Computed values

crystal & symmetry & case & functional & remark & result & experiment \\
\hline
lithium oxide (Li$_9$O$_4$) & P-31m, #162 & - & DFT-r2SCAN & - & magnetization M 0.00 μB per atom & - \\
cesium thallium tin sulfide (CsTlSn$_2$S$_3$) & C2, #5 & (20-1) surface plane & r2SCAN+rVV10 & - & E$_{surf}$ 0.28 J m-2 & - \\
SnGeSe$_3$ & R3, #146 & - & HSE06+D3 & - & average volume per atom 24.9 Å³/atom & - \\
β-sulfur(VI) oxide & - & element: S & the Bethe-Salpeter equation for an X-ray absorption spectrum (on r2SCAN's bands) & - & Bethe–Salpeter S 1s photoabsorption cross section at the lowest-energy peak 0.73 Mb & - \\
Al$_7$Sn$_2$GeSiSb$_7$ & P3m1, #156 & - & DFT-HSE06 & - & calculated bandgap energy 1.01 eV & - \\
Na4Pt2O & I4/mmm & (101) surface & DFT-r2SCAN & - & work function φ 2.46 eV & - \\
Zn$_3$AlSbTe$_3$ & Pmn2$_1$, #31 & - & r2SCAN with the gap of HSE06, with independent particles & - & maximum refractive index over all polarization directions at a wavelength of 633 nm 3.15 & - \\
ScAlCO & R-3m & - & DFT-HSE06 & - & average volume per atom 11.6 Å³/atom & volume = 11.55 Å³/atom (293 K, diffraction) \\
intermetallic Ag$_3$Zn$_4$Ga & P-6m2, #187 & - & r2SCAN, from the Fermi surface & - & average plasma frequency ω$_p$ 7.49 eV & - \\
h-barium metatitanate & - & - & DFT-r2SCAN & - & magnetization M 0.00 μB per atom & - \\
BaMnO4 & Pnma & - & DFT-r2SCAN & - & formation energy -2.21 eV per atom & formation enthalpy = -1225.9 kJ/mol, or -2.1176 eV/atom (single crystal, 298 K) \\
Hg3ZnS4 & I-42m & - & r2SCAN+rVV10 & - & magnetization M 0.00 μB per atom & - \\
V2Ir2Ge9 & Imm2 & (010) surface & DFT-r2SCAN & - & E$_{surf}$ 0.94 J m-2 & - \\
Ca$_3$Mg$_2$Al$_4$Si$_4$P$_2$ & C2/m, #12 & - & DFT-r2SCAN & - & average volume per atom 21.3 Å³/atom & - \\
intermetallic Na$_3$BaNiBi$_5$ & P4/nmm, #129 & - & r2SCAN+rVV10 & - & crystallographic density D$_x$ 7.62 g/cm³; energy above the convex hull of competing phases 54 meV/atom; E$_{coh}$ per atom 2.74 eV per atom; DOS at E$_F$ 0.50 per eV per atom & - \\
CrTaO$_4$ (chromium(III) tantalate) & P2/m, #10 & - & r2SCAN+U & the magnetic order is undecided & magnetization M 0.17 μB per atom & - \\
thallium cadmium tin sulfide (Tl$_2$CdSnS$_4$) & I-42m, #121 & - & DFT-r2SCAN & - & magnetization M 0.00 μB per atom & - \\
InSiAsO$_6$ & P312, #149 & temperature: 300 & DFT-HSE06 & - & maximum directional lattice thermal conductivity κ$_{lat}$ at T = 300 K (BTE with HSE06 force constants) 22.17 W/(m·K); average isotopically pure lattice thermal conductivity at 300 K (BTE, HSE06) 20.23 W/(m·K); relative contribution of four-phonon processes to the scattering of heat-carrying modes at 300 K, from the Boltzmann transport equation with HSE06 3.2 %; phonon mean free path at 50% cumulative lattice thermal conductivity at 300 K (BTE, HSE06) 67.5 nm; κ$_{ph}$(300 K) along a from HSE06 Boltzmann transport calculations 22.17 W/(m·K); HSE06-BTE κ$_l$ ∥ b at 300 K 22.17 W/(m·K) & - \\
sodium chromium oxide (Na$_9$Cr$_5$O$_{10}$) & P-3m1, #164 & wavelength: 633, thickness: 10 & DFT-r2SCAN & - & colour coordinate a* 39; CIE b* 11; C* 40; solar absorptance of a flat surface 54 %; visible light transmittance of a film 10 nm thick 89 %; a* − b* 28 & - \\
magnesium metasilicate post-perovskite & Cmcm, #63 & - & DFT-r2SCAN & - & calculated bandgap energy 6.02 eV & MgSiO3 (enstatite, Pbca): band gap = 8.8 eV (300 K, normal-incidence specular reflectance) \\
lithium niobium oxide (Li$_7$NbO$_6$) & R3, #146 & - & an optimally tuned hybrid with spin-orbit coupling & - & calculated bandgap energy 6.50 eV & - \\
HfNbONS$_2$ & P2$_1$, #4 & - & DD-r2SCANH with spin-orbit coupling & - & smallest vertical gap relative to the band gap E$_g$, both from DD-r2SCANH 0.32 eV & - \\
lithium hafnium sulfide (LiHf$_2$S$_4$) & Fd-3m, #227 & - & DFT-r2SCAN & - & formation energy -1.77 eV per atom & - \\
MgAl$_2$GeAs$_4$ & I-4, #82 & - & r2SCANh & - & magnetization M 0.00 μB per atom & - \\
scandium tantalum boride (Sc$_5$Ta$_2$B$_{12}$) & P2/m, #10 & - & DFT-r2SCAN & - & formation energy -0.89 eV per atom & - \\
magnesium zinc titanium nitride (Mg$_4$ZnTi$_{15}$N$_{20}$) & P4/m, #83 & - & DFT-r2SCAN & - & shear modulus μ 201 GPa; Young's modulus 483 GPa & - \\
MgZnGe3Te5 & R3m & - & DFT-HSE06 & - & calculated bandgap energy 1.40 eV & - \\
Rb$_7$Na$_3$Er$_4$(IO$_3$)F$_{21}$ & R3m, #160 & - & r2SCAN+rVV10 & - & crystallographic density D$_x$ 4.80 g/cm³; energy above the convex hull of competing phases 38 meV/atom & - \\
titanium tantalum carbide (TiTaC$_2$) & I4$_1$/amd, #141 & start: PBEsol & G0W0 from PBEsol & - & electron lifetime at 2 eV (G0W0 on PBEsol) 6.3 fs; PBEsol+G₀W₀ inelastic mean free path (IMFP) of 2 eV electrons 2.2 nm; hole lifetime at 2 eV (G0W0 on PBEsol) 12.1 fs; hole inelastic mean free path at 2 eV (G0W0 on top of PBEsol) 8.5 nm; PBEsol+G₀W₀ inelastic mean free path (IMFP) of 5 eV electrons 1.0 nm & - \\
intermetallic Cs$_8$AuTl$_6$In$_5$ & R-3c, #167 & - & r2SCAN+rVV10 & - & average volume per atom 42.6 Å³/atom & - \\
Ag2MgGeTe4 & Pc & - & strained cells' stresses (r2SCAN+rVV10) & - & longitudinal elastic constant supplied to AMSET 61 GPa & - \\
spinel ZnGa2O4 & Fd-3m & - & DFT-r2SCAN & - & crystallographic density D$_x$ 6.18 g/cm³; energy above the convex hull of competing phases -54 meV/atom; E$_{coh}$ per atom 4.66 eV per atom & density = 6.1544 g/cm³ \\